Calculated properties

* HfZrN (Cmmm): r2SCAN electronic DOS in a window of about ±0.2 eV centered on the Fermi energy 0.411 states/eV per atom
* TaNbN2 (Pmc21): PET-OMat-S (machine-learned potential) formation enthalpy -0.79 eV/atom
* (10-10)-oriented MnSb surface (P6_3/mmc, no. 194), 3.4 Å slab: MACE-MPA-0 (machine-learned potential) specific surface energy 0.65 J m⁻²
* NaLiNb2O6 (R3, no. 146), N substituting for O (4-fold site), 1/24 substitution: r2SCAN total spin magnetic moment of the cell 1 μB, maximum spin magnetic moment on a single atom 0.617 μB
* Ga3Te2Se (C2/m, no. 12), 2D form, number of layers: 1: HSE06@PBE computed bandgap energy 2.08 eV [experiment: Ga3Te2Se (alloy, C2/m): band gap = 1.78 eV (nanostructure, room-temperature photoluminescence)]
* Ta2NbN3 (Pmm2, no. 25): PBEsol a 2.894 Å, unit-cell parameter b 8.988 Å, unit-cell edge length c 5.190 Å
* Cd2Zn2TeSe3 (R3m): PBEsol (remark: doubtful: the cell and its end members may not have kept one structure) mixing enthalpy with respect to R3m CdZnSe2 and R3m CdZnTe2 0.566 meV atom⁻¹
* L11 PtPd (R-3m), (11-20) surface, 8.4 Å film: r2SCAN workfunction 5.08 eV
* GeBi2S2Te2, P substituting for S (6-fold site) in a sheet, 1/8 substitution: LDA (remark: doubtful: it includes the strain energy of another functional's geometry) substitutional energy 1.52 eV
* (100)-oriented ordered W0.5Mo0.5Si2 surface (C2/m, no. 12), 15.7 Å slab: optB88-vdW workfunction 4.55 eV
* Al5BN6 (P-62m, no. 189): HSE06@PBE computed bandgap energy 3.38 eV
* NaMgBO3 (C2/c, no. 15): r2SCAN a 4.987 Å, unit-cell parameter b 8.794 Å, unit-cell edge length c 5.476 Å, β (conventional cell) 100.7 ° [experiment: a = 5.013, b = 8.801, c = 5.528 Å (295 K, powder X-ray diffraction, on the paper's own axes)]
* Al6P2AsSb3 (Pmm2, no. 25), Ru substituting for Al (site 5 of 6), 1/24 substitution: r2SCAN (remark: doubtful) total spin magnetic moment of the cell 1 μB
* Zn2SiGeP4 (I-4, no. 82): MACE-MPA-0 (machine-learned potential) B0 84 GPa
* RhCoAl2 (P4/mmm), Pd substituting for Rh, 12.5% Pd: r2SCAN a 2.921 Å, unit-cell edge length c 5.796 Å, average nearest-neighbor distance at the 14-coordinate dopant site 2.731 Å, relative change in mean atomic volume 0.459 %
* alpha-SrSi2: PET-OMAD-S (machine-learned potential) volume per atom 22.8 A^3/atom [experiment: volume = 23.04 Å³/atom (diffraction)]
* TiSi4C5 (R3m, no. 160), neutral C-site vacancy (site 3 of 5), 40 atoms per supercell: PBEsol average outward breathing displacement of the defect's nearest neighbours -0.040 Å, largest atomic shift in the host crystal 0.215 Å
* Hf2NbCN2 (Pmm2), O substituting for N (site 3 of 4), 25% O: PBE (remark: doubtful: the average over energy may be far from the value at the Fermi level itself, and can even change the other way) electronic DOS in a window of about ±0.4 eV centered on the Fermi energy 0.319 states/eV per atom
* ZrSn2GeO8 (I-4, no. 82): revPBE (remark: doubtful: the cell and its end members may not have kept one structure) mixing enthalpy with respect to I-42m Zr3GeO8 and I-42m Sn3GeO8 5.544 meV atom⁻¹
* Ni3Fe, (111)-oriented slab, roughly 10 Å in thickness, outermost Ni sites occupied by Co: LDA (VWN) (remark: doubtful) spin polarization near the Fermi level -62.72 %
* (11-20)-oriented GaInAsSb surface (R3m, no. 160), 8.6 Å slab: PBE electron affinity 3.84 eV
* Ta2NbSe2Te4 (Cm, no. 8), neutral Nb-on-Te antisite defect (site 2 of 4), 27-atom supercell, referenced to the pure elements: PBE+D3(BJ) formation energy 3.18 eV
* ThFe2CSi (Cmcm), (100) surface, 7.7 Å film: PBEsol average distance from each atom to its closest neighbor 2.048 Å, slab thickness between the outermost nuclei 5.875 Å, shortest interatomic contact 1.757 Å
* LiRuN (P6_3mc, no. 186), neutral N-site vacancy, biaxially strained by +1.6% in the (0001) plane (ordered-cell indices), supercell of 24 atoms: WC computed E_LUMO − E_HOMO 0.000 eV
* (010)-oriented PdNiSi2 surface (Pmc2_1, no. 26), 5.9 Å slab: r2SCAN workfunction 4.25 eV
* ordered Si0.5Ge2.5N4 (I-4, no. 82): PET-OMat-S (machine-learned potential) formation enthalpy -0.21 eV/atom
* WMoTeSe3 (Cm, no. 8), neutral O at an interstitial site, 24-atom supercell, referenced to the pure elements: rVV10 formation energy 0.13 eV
* CdZnSSe (P3m1, no. 156): PBEsol computed widest DOS gap near the Fermi level EF 0.591 eV, computed E_LUMO − E_HOMO 0.591 eV [experiment: Cd0.5Zn0.5S0.5Se0.5 (wurtzite, P63mc): band gap = 2.45 eV (film, 300 K, optical transmission)]
* TiNiSi (F-43m), (110) surface, 5.9 Å film: LDA computed bandgap energy 0.00 eV
* ε-InSe (P-6m2), sheet, 1 layer: PBE+D3(BJ) computed bandgap energy 1.62 eV [experiment: InSe (P-6m2): optical gap = 2.84 eV (film, 1 layer, 300 K, photoluminescence)]
* Mo2ReS6 (Cm, no. 8), 2D form, number of layers: 1: PBE+D3(BJ) workfunction 4.23 eV
* (10-10)-oriented MgLiP surface (P-62m, no. 189), 22.7 Å slab: HSE06@PBE electron affinity 3.23 eV